Q: What does PET-MAD-S 1.6 (machine-learned potential) give for Sn₄GeSeTe₄ (#160)?
A: The E_form is -0.24 eV per atom.

Task: estimate the SevenNet-0 (machine-learned potential) result for a neutral Cu vacancy in Cu2NI (I-4m2) (36-atom cell, from the pure elements).
Answer: formation enthalpy 1.18 eV

Task: estimate the MACE-MPA-0 (machine-learned potential) result for Li₅PCl₂ (#10).
Answer: Debye temperature (elastic) 318.0 K

Task: estimate the PBE+D3(BJ) result for a neutral Mg-site vacancy (next to 4 Te) in Mg₂Zn₃SeTe₄ (#8) (simulation box of 30 atoms) (remark: doubtful).
Answer: net spin magnetic moment per cell 0.238 μB and maximum site-projected spin moment 0.038 μB

Q: What does HSE06@PBE give for the vacancy-ordered double perovskite cesium hexachlorotellurate(111) surface (thickness t = 6.0 Å)?
A: The VBM depth below vacuum is 6.55 eV.

Q: What does LDA give for the D019 WIr₃(0001) surface (#194) (thickness t = 11.0 Å)?
A: The density of states within about 0.2 eV of the Fermi energy is 0.695 states/eV per atom.

Task: estimate the revPBE result for B₂Te₅ (#87) (remark: doubtful: it includes the strain energy of another functional's geometry).
Answer: E_form 0.18 eV per atom

Q: What does r2SCAN give for Sc₆Ga₂AlInN₁₀ (#38)?
A: The average bond length from In to its 6 closest atoms is 2.264 angstrom.

Task: estimate the r2SCAN result for CdZn₃Se₂Te₂ (#35).
Answer: electron effective mass m* 0.11 m_0

Task: estimate the LDA result for the Li₂LuCl₅(100) surface (#87) (thickness t = 12.1 Å).
Answer: mean nearest-neighbour distance 2.340 angstrom, film thickness measured between the outermost atomic centers 11.43 angstrom and shortest nearest-neighbor distance 2.160 angstrom

Task: estimate the PBEsol result for a Hf-on-Ta substitution in TaSiAs (#129) (site fraction 1/8).
Answer: density of states within about 0.4 eV of the Fermi energy 0.245 states/eV per atom

Task: estimate the PBEsol result for the (10-10) face of K₂TiF₆ (potassium hexafluorotitanate(IV)) (#164) (thickness t = 4.9 Å).
Answer: E_vac − E_CBM 2.31 eV

Task: estimate the PBE result for a neutral Sb-site vacancy (3-fold site) in Sb₂STe₂ (#160) (relative to the pure elements, supercell of 35 atoms) (remark: doubtful: it includes the strain energy of another functional's geometry).
Answer: formation enthalpy 1.20 eV

Task: estimate the r2SCAN result for the (0001) face of low quartz (silicon dioxide) (thickness t = 9.1 Å).
Answer: E_vac − E_CBM 4.29 eV
In the lab, SiO2 (amorphous) shows an electron affinity of 0.9 eV (298 K).

Task: estimate the PBEsol result for the Ni₃Sn₄(110) surface (#12) (thickness t = 7.6 Å).
Answer: density of states within about 0.2 eV of the Fermi energy 0.651 states/eV per atom

Task: estimate the PBE result for MgSnO₃ (magnesium metastannate) (#155).
Answer: frequency of the highest optical mode at Γ in the computed cell 615.8 cm⁻¹

Task: estimate the PBE result for the ordered Hg₀.₂₅Zn₀.₇₅S(010) surface (#8) (thickness t = 9.8 Å).
Answer: VBM depth below vacuum 5.93 eV

Task: estimate the PW91 result for the IrPtSi₂(010) surface (#11) (thickness t = 5.4 Å).
Answer: density of states within about 0.2 eV of the Fermi energy 0.437 states/eV per atom

Q: What does HSEsol give for the (11-20) surface of MgZnTe2 (R3m) (8.8 Å film)?
A: The E_vac − E_CBM is 3.20 eV.

Q: What does PBE+D3(BJ) give for Ta2MoReS8 (Cm) (remark: doubtful)?
A: The density of states within about 0.4 eV of the Fermi energy is 0.247 states/eV per atom.

Task: estimate the r2SCAN+D3(BJ) result for P substituting for O in Cu2O (Pn-3m) (1 in 8) (remark: doubtful).
Answer: net spin magnetic moment per cell 0.971 μB

Q: What does PBE give for Nb₂AlC MAX phase?
A: The density of states within about 0.4 eV of the Fermi energy is 0.370 states/eV per atom.

Task: estimate the LDA result for a Si-on-P substitution (next to 1 B) in Al₃B₂P₂As₃ (#160) (site fraction 1/6) (remark: doubtful).
Answer: net spin magnetic moment per cell 0.125 μB and maximum site-projected spin moment 0.009 μB

Task: estimate the PBEsol result for the ScInAlN₃(11-20) surface (#156) (thickness t = 9.4 Å).
Answer: mean nearest-neighbour distance 2.055 angstrom, film thickness measured between the outermost atomic centers 8.074 angstrom and shortest nearest-neighbor distance 1.888 angstrom

Q: What does PBEsol give for Ti₆BSi₂ (#189)?
A: The V/N is 14.3 A^3/atom.
In the lab, Ti6BSi2 (P-62m) shows a volume of 14.86 Å³/atom (diffraction).

Task: estimate the r2SCAN result for the PtPd₂(001) surface (#139) (thickness t = 17.8 Å).
Answer: density of states within about 0.2 eV of the Fermi energy 1.856 states/eV per atom

Task: estimate the PBE result for a Ga-on-Ge substitution (site 2 of 5) in ordered Ge₁.₂₅Si₀.₇₅C (#6) (Ga doping level: 20%).
Answer: density of states within about 0.4 eV of the Fermi energy 0.099 states/eV per atom

Q: What does r2SCAN give for In₂Sc₂Cd₂O₇N (#160) (dopants on mutually distant sites)?
A: The net spin magnetic moment per cell is 2 μB and the maximum site-projected spin moment is 0.599 μB.

Task: estimate the PBE result for the Mg₂Sb₃(11-20) surface (#164) (thickness t = 9.6 Å).
Answer: WF 4.06 eV

Q: What does HSE03 give for the ordered PbTe₀.₅S₀.₅(110) surface (#123) (thickness t = 12.6 Å)?
A: The E_vac − E_CBM is 3.77 eV.

Task: estimate the r2SCAN result for a neutral Se vacancy in CuRh2Se4 (I41/amd) (28-atom cell, from the pure elements).
Answer: formation enthalpy 2.19 eV

Q: What does PBEsol give for B19 MoIr?
A: The V/N is 14.5 A^3/atom.
In the lab, it shows a volume of 14.64 Å³/atom (diffraction).